## Co3 Ga1 Mn2 in P-3m1, Ge atom occupying a Ga lattice site (GeGa), 1 in 6
HSEsol results
density of states within about 0.4 eV of the Fermi energy: 0.397 states/eV per atom
spin polarization around the Fermi energy: -24.04 %
cell spin magnetic moment: 65.43 μB
highest spin magnetic moment among all atomic sites: 3.502 μB

## Ag2 Ca1 in Imma, Zr atom occupying a Ca lattice site (ZrCa), 1 in 8
DFT (r2SCAN) results
density of states within about 0.4 eV of the Fermi energy: 0.516 states/eV per atom

## MnAu5Cu2 in Pbam, neutral Mn-on-Au antisite (site 2 of 3), 32-atom cell
DFT-PBEsol results
density of states within about 0.4 eV of the Fermi energy: 0.392 states/eV per atom
spin polarization around the Fermi energy: -27.92 %
cell spin magnetic moment: 20.49 μB
highest spin magnetic moment among all atomic sites: 3.941 μB

## Cu5 In1 Zn4 in P4/mmm
DFT-PBEsol results
density of states within about 0.4 eV of the Fermi energy: 0.220 states/eV per atom

## Hf1 Se2 Te2 Ti1 in P3m1
HSE06+D3(BJ) results
density of states within about 0.4 eV of the Fermi energy: 0.265 states/eV per atom

## Sn6Se5 in C2/m
DFT (r2SCAN) results
density of states within about 0.4 eV of the Fermi energy: 0.322 states/eV per atom

## hexagonal MnCoGe in P6_3/mmc
HSE12s results
remark: doubtful: the cells may be in different spin or electronic states, so their differences needn't come from the stated change
density of states within about 0.4 eV of the Fermi energy: 0.366 states/eV per atom
spin polarization around the Fermi energy: -30.00 %
highest spin magnetic moment among all atomic sites: 4.048 μB
observed: ordered moment = 2.4 μB (hexagonal Ni2In-type, for Mn, NMR)

## Sr4SnP in P4/mmm, neutral Sn-on-P antisite, 24-atom cell
r2SCAN+SOC results
density of states within about 0.4 eV of the Fermi energy: 0.354 states/eV per atom

## V5Rh4Pd in P4/mmm, Ni substituting for Rh (site 1 of 2), 12.5% Ni
OFR2 results
density of states within about 0.4 eV of the Fermi energy: 1.035 states/eV per atom

## Hf2 Nb1 S10 Zr2 in P3m1, neutral S-site vacancy (VS) (site 8 of 10), 45-atom cell
r2SCAN+D3(BJ) results
density of states within about 0.4 eV of the Fermi energy: 0.364 states/eV per atom

## Np4SO3 in Pm-3m, Ta substituting for Np (next to 4 O and 2 S), 6.25% Ta
DFT (r2SCAN) results
remark: doubtful
density of states within about 0.4 eV of the Fermi energy: 0.779 states/eV per atom
spin polarization around the Fermi energy: 41.54 %

## Pt5 Rh7 in C2/m, Au atom occupying a Rh lattice site (AuRh) (next to 5 Pt and 7 Rh), 1 in 21
DFT (r2SCAN) results
density of states within about 0.4 eV of the Fermi energy: 1.480 states/eV per atom

## C3 Hf1 N3 Nb5 in P3m1
N12 results
density of states within about 0.4 eV of the Fermi energy: 0.341 states/eV per atom

## In4HgTe3 in P2/c, neutral In vacancy (next to 2 Hg and 4 Te), 32-atom cell
DFT (LDA) results
density of states within about 0.4 eV of the Fermi energy: 0.380 states/eV per atom

## B1 Mg2 Ni3 in R-3m, Au atom occupying a Ni lattice site (AuNi), 1 in 12
DFT (LDA) results
density of states within about 0.4 eV of the Fermi energy: 0.447 states/eV per atom

## Al1 Pd3 in I4/mcm
DFT (r2SCAN) results
density of states within about 0.4 eV of the Fermi energy: 0.519 states/eV per atom